How well do first-principles methods describe CsAs (P-62m)?

Volume: calculated: r2SCAN+rVV10 37.07 Å³/atom | experiment: 37.44 Å³/atom (diffraction)